Within HSE06, an iridium dopant on an indium site (Ir(In)) in chalcopyrite copper indium diselenide (#122) (1-in-8 replacement) is found to have a calculated largest energy gap near the Fermi level of 0.359 eV and a calculated E_LUMO − E_HOMO of 0.000 eV. Experiment gives undoped CuInSe2 (chalcopyrite, I-42d) a band gap of 1.04 eV (single crystal, 300 K, spectroscopic ellipsometry).
triclinic Cl3 Cs1 Ga1 (#2) was studied in PBEsol+D3(BJ), where its conduction-band effective mass equals 0.92 m_0.
Within BEEF-vdW, monoclinic Fe1 Nb2 S6 (#8) is found to have an E_f of -0.90 eV/atom.
Within r2SCAN, a (11-20) film of Zr3C (about 8 Å thick, with Ti for the outermost Zr) is found to have an electron work function of 3.37 eV.
A (11-20) slab of trigonal Cd1 S1 Te2 Zn2 (#156) (d_slab = 4.2 Å) was studied in mBEEF, where its E_vac − E_VBM equals 5.98 eV.
A (11-20) slab of trigonal Cl6 Ge1 K1 V1 (#149) (d_slab = 6.5 Å) was studied in LDA, where its net magnetic moment μ equals 0.22 μ_B/atom.
orthorhombic Cu1 Ge4 Zr2 (#63) was studied in SG4, where its mean density of states in a window of roughly ±0.4 eV centred on EF equals 0.297 states/eV per atom.
Pb3SSeTe (P3m1) was studied in HSE12, where its calculated largest energy gap near the Fermi level equals 1.095 eV and its calculated E_LUMO − E_HOMO equals 1.095 eV.
Within HSE12s, a neutral carbon interstitial (C(i)) in monoclinic Fe3 Ni4 Pd1 Pt4 (#6) (24-site supercell) (remark: doubtful: the cells may be in different spin or electronic states, so their differences needn't come from the stated change) is found to have a mean density of states in a window of roughly ±0.4 eV centred on EF of 0.240 states/eV per atom, a spin polarisation in the vicinity of the Fermi level of -14.88 %, a total spin magnetic moment of the cell of 32.27 μ_B and a maximum local spin moment of 3.809 μ_B.
A neutral yttrium antisite on the potassium site (Y(K)) (site 1 of 2) in monoclinic K2 S4 Sb1 Y1 (#10) (32-atom supercell, elemental reference states) was studied in WC (remark: doubtful: it includes the strain energy of another functional's geometry), where its formation energy equals 0.32 eV.
orthorhombic Hg2 Mg1 Se3 (#44) was studied in OFR2 (remark: doubtful: the gap is so narrow that the bands may be inverted), where its directionally averaged hole effective mass (harmonic mean) equals 0.090 m_0.
Within HSE06, monoclinic Be1 S2 Zn1 (#8) is found to have a calculated smallest valence-to-conduction band gap at the same k-point of 4.442 eV.